DFT results

## Fe9 Ge1 in C2/m, monoclinic, +0.8% uniaxial strain parallel to [001]
PBEsol results
magnetic moment: 2.00 Bohr magnetons per atom

## ordered MoS0.5SeTe0.5 in P3m1, trigonal
GLLB-SC results
computed band gap E_g: 0.76 eV

## In6 Zr1 in Fm-3m, cubic
LDA results
mean density of states in a window of roughly ±0.2 eV centred on E_F: 0.502 states/eV per atom

## ordered PbHgS1.5Te0.5 in Pmmm, orthorhombic, keeping the Cd2Hg2S3Te lattice
PBEsol results
mean density of states in a window of roughly ±0.2 eV centred on E_F: 0.239 states/eV per atom

## Ni2CuSn in Fm-3m
LDA results
remark: doubtful: it includes the strain energy of another functional's geometry
heat of formation: -0.06 eV/atom

## O3 Ti2 in Ia-3, cubic
PBEsol+SOC results
computed band gap E_g: 0.00 eV
measured: O3 Ti2 (corundum, R-3c): band gap = 0.2 eV (298 K)

## BaCu2InS4 in I-42m
SevenNet-0 (machine-learned potential) results
V/N: 23.1 Å³/atom

## Co1 Ni1 Pd1 Si6 in P3m1, trigonal
MACE-MPA-0 (machine-learned potential) results
remark: without LO-TO splitting
highest-frequency Γ mode without LO–TO splitting: 356 cm-1

## B2 CoGa in Pm-3m, +3.6% uniaxial strain along [001]
r²SCAN-L results
V/N: 11.7 Å³/atom
measured: unstrained CoGa (Pm-3m): volume = 11.98 Å³/atom (diffraction)

## Ge1 Pt1 in P63/mmc, hexagonal, keeping the ZrGe lattice
r2SCAN results
computed band gap E_g: 0.00 eV
measured: unstrained Ge1 Pt1 (phase not stated): band gap = 0 eV (a metal, no gap)

## Au1 Co1 Cu1 In3 in P-3m1, trigonal
MACE-MPA-0 (machine-learned potential) results
heat of formation: 0.00 eV/atom

## Al1 In1 N1 Sb1 in Pmc21, orthorhombic
PET-OMAD-S (machine-learned potential) results
heat of formation: -0.19 eV/atom

## As1 Cr1 Rh1 in P-62m, hexagonal, ↑↑ spin arrangement
WC results
magnetic moment: 1.14 Bohr magnetons per atom

## Se2 Zr1 in R-3m, rhombohedral
PET-OMat-S+D3(BJ) (machine-learned potential) results
G_VRH: 19.25 GPa
VRH-averaged elastic modulus E: 49.21 GPa
elastic stiffness c11: 105.8 GPa
elastic stiffness c12: 24.40 GPa
elastic stiffness c13: 14.65 GPa
elastic stiffness c33: 44.76 GPa

## Cr1 N1 Ti2 in P63/mmc, hexagonal
PET-OMat-S (machine-learned potential) results
remark: without LO-TO splitting
highest-frequency Γ mode without LO–TO splitting: 547 cm-1

## Cl6 Cs3 Rh1 in R-3, rhombohedral
TPSS results
computed min. direct gap: 2.096 eV

## ordered GaTe0.5Se0.5 in Ima2, orthorhombic
TM results
remark: doubtful: it includes the strain energy of another functional's geometry
heat of formation: -0.32 eV/atom

## Mg1 O6 Sn2 Sr1 in R3, rhombohedral, keeping the MgCdSn2O6 lattice
HSE06 results
remark: doubtful
hole effective mass (harmonic mean over directions): 2.816 m_0

## Cu1 Ni1 Rh4 in P3m1, trigonal
r2SCAN results
magnetic moment: 0.59 Bohr magnetons per atom

## Au1 Sn1 Zn2 in P4/mmm, tetragonal
PET-MAD-S 1.6 (machine-learned potential) results
remark: without LO-TO splitting
highest-frequency Γ mode without LO–TO splitting: 128 cm-1

## Ba1 O6 Sr1 Ta1 Zr1 in P4/nmm, tetragonal, [001], [110] shear strain component = +1.5%
HSE06 results
computed band gap E_g: 0.00 eV

## Ge4 Si1 Sn7 in P3m1, trigonal
LDA results
remark: doubtful: it includes the strain energy of another functional's geometry
heat of formation: 0.09 eV/atom

## La5 Sb8 Y3 in R-3m, rhombohedral, biaxially strained by +2.25% in the (0001) plane, cell otherwise fixed
vdW-DF3-opt1 results
E_strained − E_unstrained: 12.71 meV/atom
average in-plane normal stress (+ tensile, − compressive): 2.783 GPa

## Hf1 Se2 Sn1 Te2 in Pm, monoclinic
SCAN results
remark: doubtful: it includes the strain energy of another functional's geometry
heat of formation: -0.67 eV/atom

## SrMoW5S8 in P1, at 5 GPa
r2SCAN results
mean density of states in a window of roughly ±0.4 eV centred on E_F: 0.439 states/eV per atom

## Ag1 Hg1 Li1 S3 Sn1 Te1 in Cc, monoclinic
r2SCAN results
heat of formation: -0.46 eV/atom

## ordered MgP0.5Sb1.5 in Cmc21, orthorhombic
PBEsol results
remark: doubtful: the gap is so narrow that the bands may be crossed or inverted
computed min. direct gap: 0.294 eV

## O3 Sb2 in P63mc, hexagonal, at p = 12 GPa
r2SCAN results
computed band gap E_g: 0.98 eV
measured: O3 Sb2 (senarmontite, Fd-3m) at ambient pressure: band gap = 4.2 eV

## Cd2 Ti5 in C2/m, monoclinic
PBEsol results
V/N: 17.3 Å³/atom

## Al3 As4 In3 P2 in P3m1, trigonal
GW (G0W0@HSE06) results
strong-absorption onset (α = 10 μm⁻¹): 2.906 eV
reflectance at 589 nm: 28.26 %
index of refraction at 589 nm: 3.264
optical constant k at λ = 589 nm: 0.133
index of refraction at 193 nm: 1.945
optical constant k at λ = 193 nm: 2.839

## Au1 Co1 Ti4 in P4/mmm, tetragonal
LAK results
mean density of states in a window of roughly ±0.2 eV centred on E_F: 0.529 states/eV per atom
spin polarization around the Fermi energy: 11.37 %
largest on-site spin moment: 1.373 μB

## Au1 In1 Pd1 Zr1 in F-43m, cubic
r2SCAN results
a: 6.678 angstrom
theoretical density: 11.36 g/cm³
mean distance to the closest neighbouring atom: 2.892 angstrom